First-principles data

r²SCAN predicts that B-niobium pentoxide (space group C2/c, #15) (-0.8% [010] uniaxial strain) has a volume per atom of 12.0 Å³ per atom. Experiment gives unstrained Nb2O5 (C2/c) a volume of 11.91 Å³/atom (diffraction).